formula	space group	observed	functional	remark	mean sound velocity (Debye average) [km/s]	maximum speed of sound in any direction [km/s]	minimum acoustic velocity v_min over all propagation directions [km/s]	acoustic impedance Z (polycrystal) [MRayl]	Cahill–Watson–Pohl κL,min at T = 300 K [W/mK]
VOF	#87	-	r²SCAN+U	-	3.23	8.10	1.46	22.2	1.02
Cs2PbGe (cesium lead germanide)	#112	-	r²SCAN	-	1.09	2.08	0.87	9.2	0.16
luzonite-type In0.25Ga0.75N	-	-	r²SCAN	-	4.17	7.42	2.93	43.7	1.22
HfMoTe2SeS	P-3m1	-	rev-vdW-DF2	metallic, and in good metals electrons carry most of the heat	1.84	4.13	1.26	22.4	0.43
AlC2P	P-4m2	-	r²SCAN	-	7.89	12.58	5.14	37.7	1.70
CoAl5Te3O18	C2/m	-	r²SCAN	-	5.60	9.68	3.58	48.4	1.61
LaNdO2(O2)	#8	-	r²SCAN	-	3.31	6.18	2.65	36.7	0.94
AlGePN4	#24	-	r²SCAN	-	5.89	10.39	3.87	41.2	1.59
Cs5SnP3 (cesium tin phosphide)	#14	-	r²SCAN	-	1.45	2.95	0.87	10.7	0.25
phenacite (Be2SiO4)	-	mean speed of sound = 6.473 km/s (measured elastic constants)	r²SCAN	-	6.56	11.65	5.56	31.3	1.74
MgMnTeO6	#102	-	r²SCAN	-	4.95	8.84	2.92	43.2	1.48
CsRbZrTe3 (cesium rubidium zirconium telluride)	#14	-	r²SCAN	-	1.21	2.97	0.65	10.9	0.22